Task: estimate the r2SCAN result for half-Heusler HfIrBi.
Answer: cell length a 6.418 Å, theoretical density 14.56 g/cm³, average distance from each atom to its closest neighbor 2.779 Å and mean Bi–neighbor distance (4 nearest neighbors) 2.779 Å

Q: What does r2SCAN+D3(BJ) give for TiMo3S4Te4 (space group No. 156) (+1% strain applied along the [11-20] axis)?
A: The cell length a is 3.381 Å, the c is 26.32 Å, the theoretical density is 6.167 g/cm³, the average distance from each atom to its closest neighbor is 2.543 Å, the minimum distance from S to its nearest neighbors is 2.374 Å and the first-shell S bond distance (max.) is 2.465 Å.

Task: estimate the r2SCAN result for ScAgSeTe (space group No. 166) (pressurized to 0.5 GPa).
Answer: cell length a 4.419 Å, c 34.98 Å, theoretical density 6.051 g/cm³, average distance from each atom to its closest neighbor 2.759 Å, minimum distance from Se to its nearest neighbors 2.670 Å and first-shell Se bond distance (max.) 2.837 Å

Task: estimate the r2SCAN result for TaAg2Cu3 (space group P4mm).
Answer: cell length a 2.810 Å, c 11.00 Å, theoretical density 11.23 g/cm³, average distance from each atom to its closest neighbor 2.619 Å, minimum distance from Ag to its nearest neighbors 2.702 Å and first-shell Ag bond distance (max.) 3.273 Å

Q: What does HSE06 give for AgIn2AsS2 (space group No. 119) (pressurized to 1 GPa)?
A: The cell length a is 4.150 Å, the c is 17.85 Å, the theoretical density is 5.150 g/cm³, the average distance from each atom to its closest neighbor is 2.529 Å, the minimum distance from S to its nearest neighbors is 2.505 Å and the first-shell S bond distance (max.) is 2.561 Å.

Task: estimate the PBEsol result for perovskite YRuO3 (biaxially strained by +0.8% in the (010) plane).
Answer: cell length a 5.865 Å, lattice parameter b 7.437 Å, c 5.159 Å, theoretical density 7.024 g/cm³, average distance from each atom to its closest neighbor 2.074 Å and minimum distance from Ru to its nearest neighbors 2.010 Å
Experiment gives YRuO3 (Pnma) a = 5.825, b = 7.554, c = 5.209 Å (300 K, synchrotron X-ray powder refinement, on the paper's own axes).

Task: estimate the r2SCAN result for Y3Ag2Al (space group No. 164).
Answer: cell length a 5.115 Å, c 6.318 Å, theoretical density 5.910 g/cm³ and average distance from each atom to its closest neighbor 3.084 Å

Q: What does HSE06 give for Cu2ZnSiS2Se2 (space group No. 42) (pressurized to 4 GPa)?
A: The cell length a is 7.438 Å, the lattice parameter b is 7.585 Å, the c is 10.71 Å, the theoretical density is 4.865 g/cm³, the average distance from each atom to its closest neighbor is 2.226 Å and the minimum distance from Si to its nearest neighbors is 2.140 Å.

Task: estimate the r2SCAN result for Hf2O (space group No. 58) (remark: doubtful: two programs disagree under PBEsol).
Answer: cell length a 5.075 Å and lattice parameter b 5.706 Å

Q: What does r2SCAN give for hexagonal lanthana (+1.5% strain applied along the [1-100] axis)?
A: The cell length a is 3.971 Å, the c is 6.107 Å, the theoretical density is 6.568 g/cm³, the average distance from each atom to its closest neighbor is 2.437 Å, the minimum distance from O to its nearest neighbors is 2.371 Å and the first-shell O bond distance (max.) is 2.792 Å.
When unstrained La2O3 (D5_2 type, P-3m1) is measured, a = 3.94, c = 6.14 Å. When unstrained La2O3 (P-3m1) is measured, the density is 6.58 g/cm³.

Task: estimate the r2SCAN result for MoSi3C4 (space group No. 156).
Answer: cell length a 3.094 Å, c 10.59 Å, theoretical density 4.319 g/cm³ and average distance from each atom to its closest neighbor 1.903 Å

Q: What does r2SCAN give for Cu2ZnGeTe4 (space group No. 121)?
A: The cell length a is 6.026 Å, the c is 11.99 Å, the theoretical density is 5.918 g/cm³ and the average distance from each atom to its closest neighbor is 2.580 Å.
In experiments on it, a = 5.999, c = 11.918 Å (powder X-ray diffraction) and the density is 6.067 g/cm³ (stannite, 300 K, X-ray).

Q: What does r2SCAN give for ScAlN2 (space group P3m1) (at 2.5 GPa)?
A: The cell length a is 3.311 Å, the c is 5.147 Å, the theoretical density is 3.396 g/cm³, the average distance from each atom to its closest neighbor is 1.931 Å, the minimum distance from Al to its nearest neighbors is 1.867 Å and the first-shell Al bond distance (max.) is 1.972 Å.

Task: estimate the r2SCAN result for Cs2ThCl4Br2 (space group No. 12).
Answer: cell length a 13.64 Å, lattice parameter b 7.696 Å, c 6.209 Å, theoretical density 4.075 g/cm³, average distance from each atom to its closest neighbor 2.954 Å and β (conventional cell) 91.29 °

Task: estimate the r2SCAN result for D019 trititanium aluminide.
Answer: cell length a 5.747 Å, c 4.631 Å, theoretical density 4.277 g/cm³, average distance from each atom to its closest neighbor 2.817 Å and mean Al–neighbor distance (12 nearest neighbors) 2.851 Å
Experiment gives Ti3Al (P63/mmc) a = 5.729, c = 4.574 Å (D019) and a density of 4.2 g/cm³.

Q: What does r2SCAN give for KTlS (space group No. 156)?
A: The cell length a is 4.254 Å, the c is 6.133 Å, the theoretical density is 4.760 g/cm³, the average distance from each atom to its closest neighbor is 2.927 Å and the mean K–neighbor distance (3 nearest neighbors) is 3.063 Å.

Q: What does r2SCAN give for Ca3Cu2Zn2P4 (space group No. 164)?
A: The cell length a is 4.014 Å, the c is 14.68 Å, the theoretical density is 4.070 g/cm³, the average distance from each atom to its closest neighbor is 2.532 Å, the minimum distance from Zn to its nearest neighbors is 2.421 Å and the first-shell Zn bond distance (max.) is 2.519 Å.
When it is measured, a = 4.034, c = 14.604 Å (diffraction).

Q: What does r2SCAN give for SrHOI (space group No. 186) (pressurized to 3 GPa)?
A: The cell length a is 4.174 Å, the c is 11.21 Å, the theoretical density is 4.547 g/cm³, the average distance from each atom to its closest neighbor is 1.851 Å, the minimum distance from O to its nearest neighbors is 0.968 Å and the first-shell O bond distance (max.) is 0.968 Å.

Task: estimate the HSE06 result for InGa4PAs4 (space group No. 160) (pressurized to 3 GPa).
Answer: cell length a 3.991 Å, c 49.13 Å, theoretical density 5.325 g/cm³, average distance from each atom to its closest neighbor 2.419 Å, minimum distance from In to its nearest neighbors 2.531 Å and first-shell In bond distance (max.) 2.597 Å

Q: What does r2SCAN give for W (space group Im-3m) (+1% uniaxial strain along [111])?
A: The cell length a is 3.172 Å, the theoretical density is 19.13 g/cm³, the average distance from each atom to its closest neighbor is 2.739 Å, the minimum distance from W to its nearest neighbors is 2.739 Å, the first-shell W bond distance (max.) is 2.771 Å and the mean transverse strain ε_trans is -0.333 %.
In experiments on unstrained W (Im-3m), the density is 19.3 g/cm³ (bulk). In experiments on unstrained W (bcc, Im-3m), a = 3.165 Å (298 K).

Q: What does r2SCAN give for BaPdNiGa (space group No. 160)?
A: The cell length a is 4.312 Å, the c is 16.68 Å, the theoretical density is 6.902 g/cm³ and the average distance from each atom to its closest neighbor is 2.666 Å.

Task: estimate the r2SCAN result for CaMg3Se4 (space group No. 8) (-3.6% strain applied along the [010] axis).
Answer: cell length a 15.95 Å, lattice parameter b 4.170 Å, c 7.663 Å, theoretical density 3.176 g/cm³, average distance from each atom to its closest neighbor 2.590 Å and minimum distance from Mg to its nearest neighbors 2.539 Å

Task: estimate the r2SCAN result for B20 nickel monosilicide (space group No. 198).
Answer: cell length a 4.465 Å, theoretical density 6.474 g/cm³ and average distance from each atom to its closest neighbor 2.334 Å
As measured, NiSi (B31 (MnP type), Pnma) has a density of 5.86 g/cm³.

Q: What does HSE06 give for Zr2Pt2GaSb (space group No. 122)?
A: The cell length a is 6.273 Å, the c is 12.53 Å, the theoretical density is 10.29 g/cm³, the average distance from each atom to its closest neighbor is 2.679 Å, the minimum distance from Ga to its nearest neighbors is 2.701 Å and the first-shell Ga bond distance (max.) is 2.701 Å.